Computed values

- Mg5Cu, (10-10) film, about 9 Å thick ({11-20} on the underlying hexagonal axes), with Ag for the outermost Mg: HSE06 density of states within about 0.2 eV of the Fermi level 0.312 states/eV per atom
- GaFrP [Immm]: PET-MAD-S 1.6 (machine-learned potential) formation energy -0.5 eV/atom
- Cr2WV [Fm-3m], point defect v_Cr^{0}, vs. pure elements, 32 atoms/cell: PBEsol formation energy 3.1 eV
- Rh7Mo [Fm-3m]: N12 density of states within about 0.4 eV of the Fermi level 1.221 states/eV per atom
- (0 0 1)-oriented Pt3Nb2 surface [Immm], 14.2 Å slab: r2SCAN+SOC work function 5.3 eV
- monoclinic NiCo2Se4 [C2/m]: TM (remark: doubtful: it includes the strain energy of another functional's geometry) formation energy -0.3 eV/atom
- (1 0 1)-oriented Rh4IrNb5 surface [P4/mmm], 11.2 Å slab: r2SCAN mean distance to the nearest neighbour 2.683 Å, distance between the film's outermost nuclei 10.52 Å, shortest distance between two atoms 2.620 Å
- (1 1 0)-oriented Ga5AgMg4 surface [P4/mmm], 8.4 Å slab: PET-MAD-S 1.6 (machine-learned potential) surface energy 0.7 J/m2
- Hg6SSe5 [Cm], point defect V_Hg^{0} (site 2 of 6), vs. pure elements, 24 atoms/cell: PET-MAD-S 1.6 (machine-learned potential) formation energy 1.9 eV
- ZrY2Mg6 [P6/mmm], point defect V_Mg^{0}, simulation box of 27 atoms: HISS density of states within about 0.4 eV of the Fermi level 0.680 states/eV per atom
- ZnV8 [I4/mmm], point defect Mo_V (next to 12 V and 2 Zn), on 1 of 24 sublattice sites: LDA density of states within about 0.4 eV of the Fermi level 1.260 states/eV per atom
- AlCuIrRu [P4mm]: HSE03 density of states within about 0.4 eV of the Fermi level 0.607 states/eV per atom
- Ga4In2As3Sb3 [P31m], point defect S_As, on 1 of 9 sublattice sites: r2SCAN (remark: doubtful) substitution energy 0.1 eV
- ordered In0.25Al0.75P0.75As0.25 [Pmm2]: LDA computed widest gap near the Fermi level 1.284 eV, computed gap between filled and empty levels 1.284 eV
- ordered In0.2Al0.8Sb [I-4m2]: r2SCAN lattice constant a 4.421 Å, lattice constant c 31.24 Å
- beta-Si3N4, point defect Rh_Si, on 1 of 18 sublattice sites: HSE06 lattice constant a 7.579 Å, lattice constant c 2.917 Å, mean distance from the doped site to its 4 nearest neighbours 1.940 Å, change in volume per atom 1.213 %
- TaGaO4 [Pbcn]: r2SCAN+D3(BJ) formation energy -2.7 eV/atom
- Si2Te2I [P-1], sheet, 4 layers: HSE12 ionization potential 5.5 eV
- AlGa7N5As3 [P1], point defect C_N (site 3 of 5), on 1 of 10 sublattice sites: PBEsol (remark: doubtful: it relaxed to a cell whose proportions differ from the given one's by over 8%) density of states within about 0.4 eV of the Fermi level 0.088 states/eV per atom
- Ir2RhAl8 [Immm], (001) surface, 17.1 Å film: r2SCAN work function 4.7 eV
- Sc8Pd4AgHgIn2 [P2/m]: LDA (VWN) (remark: doubtful: it includes the strain energy of another functional's geometry) energy of mixing from Sc4Pd2AgIn and Sc4Pd2HgIn in the R-3m structure 0.191 meV/atom
- (1 0 0)-oriented NiCaSiGe2 surface [I4mm], 8.4 Å slab: r2SCAN surface energy 0.9 J/m2
- (0 1 0)-oriented GaNi4Ta surface [C2/m], 3.9 Å slab: r2SCAN+rVV10 work function 4.7 eV
- (0 1 0)-oriented InCu2SeS2 surface [Cc], 17.4 Å slab: PBEsol work function 5.5 eV
- LuLa3O6 [R-3], point defect V_O^{0} (site 2 of 2), simulation box of 40 atoms: HSE06 mean outward shift of the defect site's first shell of neighbours 0.061 Å, largest shift of a host atom 0.077 Å
- IrTa [Pmma], point defect Sb_Ta (site 1 of 2), on 1 of 12 sublattice sites: HSE06 density of states within about 0.4 eV of the Fermi level 0.575 states/eV per atom
- Cd2Cu2Ba2S5 [C2/m], point defect Ag_Cu, on 1 of 6 sublattice sites: r2SCAN lattice constant a 14.65 Å, lattice constant b 4.137 Å, lattice constant c 9.278 Å, mean distance from the doped site to its 3 nearest neighbours 2.537 Å, change in volume per atom 0.900 %
- Ga2IrVZr4 [I4/mmm]: r2SCAN+rVV10 (remark: doubtful: it includes the strain energy of another functional's geometry) energy of mixing from Zr5IrGa2 and V5IrGa2 in the I4/mmm structure -65.05 meV/atom
- SnPtPd [P-62m], point defect Ni_Pt, on 1 of 9 sublattice sites: r2SCAN+rVV10 density of states within about 0.4 eV of the Fermi level 0.286 states/eV per atom
- Ga2Pd2YBa [P-3m1]: PET-MAD-S 1.6 (machine-learned potential) volume 23 Å³/atom
- LaCoPO [P4/nmm]: r2SCAN density of states within about 0.2 eV of the Fermi level 0.238 states/eV per atom, spin polarisation near the Fermi level 32.26 %, largest spin moment on one atom 0.618 μB [experiment: ordered moment = 0.295 μB (powder, for Co, dc magnetisation in the ferromagnetic phase)]
- Rh2Pt [Pnma], (100) surface, 8.1 Å film: r2SCAN mean distance to the nearest neighbour 2.605 Å, distance between the film's outermost nuclei 6.558 Å, shortest distance between two atoms 2.561 Å